Calculated properties

formula & symmetry & expt. & method & result \\
\hline
SrSbO2I & Cmcm, #63 & - & r²SCAN & electrons per atom (filled shells, I 5p) 5.7; band centre from the valence band top (filled shells, I 5p) -1.79 eV \\
AuY4CSb & Cmcm, #63 & - & r²SCAN & resistivity times mean free path along worst axis 88.0 ×10⁻¹⁶ Ω m² \\
Y5Sb4Te & I4/m, #87 & - & r²SCAN+rVV10 & nearest neighbours (Y–Sb) 3.05 Å; nearest neighbours (Y–Te) 3.09 Å \\
Zn2Ir & I4/mmm, #139 & - & r²SCAN & volume 14 Å³/atom \\
C14H12INTe & P-1, #2 & - & r²SCAN+rVV10 & mean Bader charge (C) 0.02 e; mean Bader charge (H) 0.06 e; mean Bader charge (N) -1.37 e; mean Bader charge (Te) 0.81 e; mean Bader charge (I) -0.49 e \\
AlGaAg2Ba & Imm2, #44 & - & r²SCAN & electrons per atom (filled shells, Ga 4p) 2.7; band centre from the Fermi level (filled shells, Ga 4p) -2.28 eV; electrons per atom (filled shells, Al 3p) 2.5; band centre from the Fermi level (filled shells, Al 3p) -2.44 eV \\
AlVSc & Imma, #74 & - & r²SCAN & volume 18 Å³/atom \\
Cs2SrPu3O12 & R-3m & - & r²SCAN & electron effective mass 8.20 m_e \\
In3Rh2Zr3 & P-62m, #189 & - & r²SCAN & absorption of a small sphere in water (400 to 700 nm) 14 μm²/μm³; absorption of a small sphere in water (700 to 1350 nm) 4.1 μm²/μm³ \\
YSeS & P21/c & - & r²SCAN & shear modulus 43.1 GPa; Young's modulus 109 GPa; Poisson ratio 0.27; density 5.12 g/cm³; hydrostatic bulk modulus 76.7 GPa; universal anisotropy index 0.34 \\
C26H28CdN4O8 & P-1, #2 & - & r²SCAN+rVV10 & energy above hull 161 meV/atom; cohesive energy 4.93 eV/atom; density 1.69 g/cm³ \\
Ga3InAu4Sr2 & P-4m2, #115 & - & r²SCAN & nearest neighbours (Au–Ga) 2.56 Å; nearest neighbours (Au–In) 2.75 Å; nearest neighbours (Sr–Au) 3.43 Å \\
Fr2InGaCl6 & Fm-3m & - & HSE06 & calculated least direct gap 3.09 eV; calculated band gap with spin-orbit coupling 2.40 eV; calculated least direct gap with spin-orbit coupling 3.09 eV \\
Bi3Pd2Sr3 & Cmcm, #63 & - & r²SCAN+rVV10 & states at the Fermi level 0.32 per eV per atom \\
Ba2VO7P & Cm, #8 & - & r²SCAN & electron density of states mass 9.0 m_e; effective density of conduction states at 300 K 6.8e+20 per cm³; distance to the next conduction band 0.01 eV; hole mass 15 m_e; hole density of states mass 13 m_e; effective density of valence states at 300 K 1.2e+21 per cm³ \\
NbIrCsO6 & Imma, #74 & - & r²SCAN & electron mass (along a) 0.50 m_e; electron mass (along c) 3.1 m_e; electron mass (along b) 6.4 m_e \\
TaGdCa2O6 & Pc, #7 & - & r²SCAN & effective density of valence states at 300 K 6.2e+20 per cm³; distance to the next valence band of its spin 0.00 eV; distance to the valence top of the other spin 0.05 eV \\
Fe2CuGe2 & Pmma & - & r²SCAN & permittivity at 633 nm (ε1) 13; permittivity at 633 nm (ε2) 23 \\
RbCO2N4 & C2/c, #15 & volume = 13.92 Å³/atom (153 K, diffraction) & r²SCAN & volume 14 Å³/atom \\
Al4RhCoY2 & Amm2, #38 & - & r²SCAN & colour CIELAB (L*) 77; colour CIELAB (a*) 1; colour CIELAB (b*) -1; colour CIELAB (C*) 1 \\
Ga2Ni2La & I4/mmm, #139 & - & r²SCAN & wavelength (dip in reflectance) 490 nm; reflectance (dip in reflectance) 48 % \\
Bi2RhHf6 & P-62m, #189 & - & r²SCAN & resistivity times mean free path along worst axis 60.6 ×10⁻¹⁶ Ω m² \\
Ag2HgCl2F2 & C2/m & - & r²SCAN & mean Bader basin volume (Ag) 19.8 Å³; mean Bader basin volume (Hg) 19.5 Å³; mean Bader basin volume (Cl) 26.2 Å³; mean Bader basin volume (F) 14.2 Å³ \\
RuPr2NaO6 & P2_1/c, #14 & - & r²SCAN & mean spins with what they induce (Ru) 3 μB \\
FrBiCdCl6 & P312 & - & r²SCAN+rVV10 & electron density of states mass 1.8 m_e; effective density of conduction states at 300 K 5.9e+19 per cm³; distance to the next conduction band 0.17 eV; hole mass 25 m_e; hole density of states mass 17 m_e; effective density of valence states at 300 K 1.7e+21 per cm³ \\
SnLa4Se2S & Imma, #74 & - & r²SCAN+rVV10 & shear modulus 38.0 GPa; Young's modulus 96.2 GPa; Poisson ratio 0.27; density 6.11 g/cm³; hydrostatic bulk modulus 68.3 GPa; universal anisotropy index 1.8 \\
NaCrW2O8 & P2/c & - & r²SCAN+U & field gradient Vzz (Na) -0.77 ×10²¹ V/m²; field gradient's asymmetry (Na) 0.04; quadrupole coupling size (Na) 1.92 MHz; highest NQR line (Na) 0.962 MHz; field gradient Vzz (Cr) 0.47 ×10²¹ V/m²; field gradient's asymmetry (Cr) 0.40 \\
VScSb & Pnma, #62 & - & r²SCAN & magnetic moment 0.0 μB/atom \\
AlMoP & I4mm, #107 & - & r²SCAN & resistivity times mean free path along worst axis 129 ×10⁻¹⁶ Ω m² \\
In2TiHf & P4/mmm, #123 & - & r²SCAN & bulk modulus 99 GPa \\
GaMoTi6 & P-6m2, #187 & - & r²SCAN & width of hyperbolic range 0.00 eV; mean interband ε2 from 800 to 2500 nm 54 \\
RhFr3H6 & Fm-3m, #225 & - & r²SCAN & mean Bader basin volume (Fr) 40.1 Å³; mean Bader basin volume (Rh) 19.1 Å³; mean Bader basin volume (H) 10.2 Å³ \\